DFT results

Task: estimate the r2SCAN+D3(BJ) result for GeAsSe in Pnna (+4.5% uniaxial strain along [100], other dimensions held).
Answer: theoretical min. direct gap 1.736 eV

Experimentally, AgInTe2 (I-42d) has a formation enthalpy of -115 kJ/mol (at 298 K, by electromotive force measurements).
Q: What does r2SCAN give for AgInTe2 in Pna21?
A: The formation enthalpy is -0.37 eV per atom.

Task: estimate the PBEsol result for CdTa2Mo in P4/mmm, no. 123.
Answer: lowest Γ-point phonon frequency excluding acoustic modes (imaginary reported as negative) 98.76 cm⁻¹

Task: estimate the HSE06 result for ordered GeS0.75Se0.25 in Pmm2, no. 25.
Answer: theoretical electronic band gap 0.83 eV

Task: estimate the r2SCAN result for Fe2Mn3Pt2Ni in Pmm2, no. 25 (+1.5% isotropic strain within the (001) plane).
Answer: average DOS within approximately ±0.2 eV of the Fermi level 0.927 states/eV per atom, spin polarization near the Fermi level -31.52 % and maximum local spin moment 3.447 μ_B

Task: estimate the PBEsol result for Ga4B3N6P in R3m, no. 160.
Answer: theoretical electronic band gap 0.80 eV

Task: estimate the mBJ result for RbSeO2F in P21/m (remark: doubtful).
Answer: me* 1.34 m₀

In experiments on Cu3AsS4 (Pmn21), the band gap is 1.24 eV.
Q: What does LDA give for Cu3AsS4 in Pmn21?
A: The theoretical electronic band gap is 0.00 eV.